Compound & Symmetry & Case & expt. & Theory & Remark & Work function [eV] \\
\hline
rhombohedral C & R-3m & sheet, 4 layers & C (graphene, P63/mmc): work function = 4.6 eV (monolayer) & rev-vdW-DF2 & doubtful & 4.44 \\
AuCdSn2 & - & (10-10) film, about 12 Å thick (on the ordered crystal's own axes) & - & PW91 & - & 4.13 \\
trigonal VSe2 & P-3m1 & sheet, 2 layers & VSe2 (P-3m1): work function = 5 eV (film, 1 layer, 300 K, synchrotron photoemission) & vdW-DF & - & 5.05 \\
GaBi & - & (110) film, about 13 Å thick & - & SCAN & - & 4.28 \\
nickeline (NiAs) & P63/mmc & (10-10) surface, 12.5 Å film & - & GGA-PBEsol & - & 4.92 \\
L10 PtNi(110) surface & - & 3.8 Å film & - & GGA-PBEsol & - & 5.57 \\
rock-salt HfN & Fm-3m & (001) surface, 4.5 Å film & HfN (Fm-3m): work function = 3.7 eV & revPBE & - & 2.72 \\
monoclinic NaAgCo2O4(010) surface & C2/m & 7.2 Å film & - & GGA-PBEsol & - & 3.80 \\
cubic CuS2(001) surface & Pa-3 & 11.4 Å film & - & GGA-PBEsol & - & 5.18 \\
monoclinic TiSnSe4 & P2/m & sheet, 2 layers & - & PBE+D3(BJ) & - & 5.69 \\
orthorhombic IrNiSi2(110) surface & Pmm2 & 6.7 Å film & - & RPBE & - & 4.60 \\
HfSeTe & - & neutral Te-on-Se antisite in a sheet, 36-atom cell & - & RPBE & - & 4.60 \\
orthorhombic Nb2GeSe(100) surface & Imm2 & 3.4 Å film & - & PBE+SOC & - & 4.79 \\
Li3InGa & - & (11-20) film, about 9 Å thick, with Cd for the outermost In & - & RPBE & - & 3.58 \\
WSe2 & - & Sb replacing Se (Sb_Se) in a sheet, under +1% of biaxial strain in its plane, 1 in 24 & - & GGA-PBE & - & 5.17 \\
Ga & Cmce & (010) surface, 7.8 Å film & Ga (Cmce): work function = 4.32 eV (polycrystal, photoelectric effect) & r²SCAN & - & 4.44 \\
hexagonal ZrNbN2(11-20) surface & P-6m2 & 4.6 Å film & - & GGA-PBE & - & 3.65 \\
orthorhombic CoNiSi2(100) surface & Pmn2_1 & 6.3 Å film & - & vdW-DF-C09 & - & 4.64 \\
Ru2Ir & - & (0001) film, about 13 Å thick ({111} on the underlying cubic axes), with Fe for the outermost Ru & - & RPBE & - & 4.28 \\
alpha-Sr2VO4(001) surface & - & 18.8 Å film & - & r2SCAN+rVV10 & - & 2.05 \\
trigonal GaVC2(11-20) surface & P3m1 & 6.7 Å film & - & GGA-PBEsol & - & 4.24 \\
hexagonal WC(10-10) surface & P6_3/mmc & 10.1 Å film & WC (P-6m2): work function = 4.3 eV (approximate value) & GGA-PBE & - & 4.63 \\
hexagonal CoSe(10-10) surface & P6_3/mmc & 12.3 Å film & - & GGA-PBE & - & 4.66 \\
CrNbSeS3 & - & sheet & - & HSEsol & doubtful: this k-mesh is coarse for a metal & 5.91 \\
Ru(0001) surface & - & 4.3 Å film & work function = 5.4 eV (hcp, single crystal, (0001) face) & GGA-PBEsol & - & 5.12 \\
GeIn2Te4 & - & As replacing Te (As_Te) (3-fold site) in a sheet, 1 in 16 & - & GGA-PBEsol & doubtful & 5.14 \\
tetragonal MoCrAl(110) surface & I4mm & 4.3 Å film & - & GGA-PBE & doubtful & 4.70 \\
Cu(110) surface & - & 5.1 Å film & work function = 4.7 eV (fcc, (110) face) & GGA-PBEsol & - & 4.53 \\
hexagonal AlVC2(10-10) surface & P6_3mc & 11.4 Å film & - & GGA-PBEsol & doubtful & 5.19 \\
CsCl-type CoAl(110) surface & - & 10.0 Å film & - & vdW-DF-cx & - & 5.00 \\
WFeCo2P2 & Pmn21 & (100) surface, 3.6 Å film & - & GGA-PBEsol & - & 4.84 \\
orthorhombic HfTa2C3(001) surface & Immm & 4.8 Å film & - & r²SCAN & - & 4.25 \\